Simulation summary

Crystal  Symmetry  System  experiment  Functional  Remark  Volume [Å³ per atom]
In3Al2PSb4  C2  -3% biaxial strain in the (001) plane  -  PET-OMAD-S (machine-learned potential)  -  29.1
Pb2Sn4STe5  P3m1  ε_[11-20] = -1.5%, uniaxial  -  r²SCAN  -  32.2
Co3NiCu2  Amm2  -  -  MACE-MPA-0 (machine-learned potential)  -  11.3
Magnéli phase V8O15  -  ε_[010] = +1.5%, uniaxial  unstrained V8O15 (P-1): volume 9.90 Å³/atom (diffraction)  SevenNet-l3i5 (machine-learned potential)  -  10.7
Cd3Zn3SSe5  P3m1  -  -  GGA-PBEsol  -  24.7
Pd7Sn3  C2/m  +1% biaxial strain in the (001) plane  -  HSE  -  16.6
Mo3WS4Se2Te2  P3m1  P3m1 configuration, 8% heteroatomic pairs  -  PET-OMat-S+D3(BJ) (machine-learned potential)  -  19.5
PdPtRhCr  P4mm  (100) biaxial strain, ε = +1.5%  -  r²SCAN  -  14.6
YCr2AlO6  R3  R3 order with 12% unlike pairs  -  r²SCAN  not the ground state  10.3
InPd3Ag3Sb  Imm2  -  -  r²SCAN  -  17.5
Al3Y2LaO9  Cm  -  -  r²SCAN  -  12.2
CaH2  Fm-3m  (001) biaxial strain, ε = +0.5%  unstrained CaH2 (Pnma): volume 12.23 Å³/atom (293 K, diffraction)  r²SCAN  -  13.4